Task: estimate the GFN1-xTB (tight binding) result for Pd (space group Fm-3m) (-1.6% uniaxial strain along [111]).
Answer: volume 15.8 Å³ per atom
When unstrained Pd (Fm-3m) is measured, the volume is 14.75 Å³/atom (diffraction).

Task: estimate the GFN1-xTB (tight binding) result for W2Mo2S7Se (space group #156) (-0.75% (0001) biaxial strain) (remark: doubtful: it relaxed to a cell whose proportions differ from the given one's by over 8%).
Answer: volume 17.3 Å³ per atom